orthorhombic AlHf2Zr in Pmm2, +0.8% (010) biaxial strain by PBEsol -> volume 20.5 Å³/atom
NaHgAs in P4/nmm by PBE+D3(BJ) -> volume 23.2 Å³/atom
rhombohedral C2N3TaTi4 in R3m by PET-MAD-S 1.6 (machine-learned potential) -> volume 10.0 Å³/atom
cubic O6ScSn2Ta in Fm-3m by LAK -> volume 13.7 Å³/atom
GeTi2O6 in C222 by MACE-MPA-0 (machine-learned potential) -> volume 19.2 Å³/atom
cubic HfO3Sr by MACE-MPA-0 (machine-learned potential) -> volume 14.2 Å³/atom
trigonal AsGa3PSb in P3m1 by PBEsol+D3(BJ) -> volume 23.3 Å³/atom
orthorhombic Ge2O8SnZr in Cmmm by PBEsol -> volume 11.0 Å³/atom
fluorite-type CoSi2 in Fm-3m, -3% biaxial strain in the (001) plane by PET-OMat-S (machine-learned potential) -> volume 12.6 Å³/atom; vs lab value: unstrained CoSi2 (Fm-3m): volume = 12.87 Å³/atom (diffraction)
TiW in Cmmm, +1.2% uniaxial strain along [001] by PBE -> volume 16.2 Å³/atom
rhombohedral GaIn6N7 in R3m by SevenNet-0 (machine-learned potential) -> volume 15.5 Å³/atom
orthorhombic AuCoVY in Amm2, under 5 GPa by PBEsol -> volume 17.4 Å³/atom
cubic Cu3HfRbSe4 in P-43m by MACE-MPA-0 (machine-learned potential) -> volume 28.1 Å³/atom
Ni4Ag3In3 in P2/m by PBE -> volume 17.4 Å³/atom
Zn2SnGeO6 in R3, -1.5% uniaxial strain along [0001] by PBEsol -> volume 10.4 Å³/atom
PdAu6AgIn2 in P3m1 by MACE-MPA-0 (machine-learned potential) -> volume 20.9 Å³/atom
B2 ZrRu in Pm-3m, +2.4% biaxial strain in the (001) plane by LDA -> volume 17.1 Å³/atom; vs lab value: unstrained ZrRu (Pm-3m): volume = 17.16 Å³/atom (diffraction)
body-centered cubic Mg by PBE -> volume 22.8 Å³/atom; vs lab value: Mg (P63/mmc): volume = 23.24 Å³/atom (diffraction)
tetragonal CoNi3Si8 in P4/mmm, +1% (001) biaxial strain by PET-OMAD-S (machine-learned potential) -> volume 13.0 Å³/atom
rhombohedral CHf2N in R-3m by PBEsol -> volume 11.8 Å³/atom
tetragonal InLiO2 in P4/nmm by PBE+D3(BJ) -> volume 11.6 Å³/atom
NaBiF6 in R-3 by LDA (remark: doubtful: it relaxed to a cell whose proportions differ from the given one's by over 8%) -> volume 13.3 Å³/atom; vs lab value: volume = 16.36 Å³/atom (diffraction)
tetragonal Co2Ir in I4/mmm by CHGNet 0.3.0 (machine-learned potential) -> volume 12.0 Å³/atom
cubic ordered Hf0.25Zr0.75S2 in P-43m by PBEsol -> volume 19.9 Å³/atom
Fe2Ga in Cmmm, at 9 GPa by MACE-MPA-0 (machine-learned potential) -> volume 12.3 Å³/atom
orthorhombic Mg4MnY in Cmcm by PBE -> volume 23.0 Å³/atom
L12 TaCo3 in Pm-3m by PBEsol -> volume 11.5 Å³/atom; vs lab value: volume = 12.36 Å³/atom (diffraction)
MgZnO2 in Cmmm by vdW-DF-cx+U -> volume 12.1 Å³/atom
In3P2As in Imm2 by GFN1-xTB (tight binding) -> volume 27.0 Å³/atom
rhombohedral CHfNZr in R3m by PET-OMAD-S (machine-learned potential) -> volume 12.0 Å³/atom
trigonal Mo4Se4Te6Ti in P3m1 by vdW-DF-cx -> volume 23.3 Å³/atom
tetragonal OSYb2 in P4/mmm, +1% (001) biaxial strain by r2SCAN -> volume 18.0 Å³/atom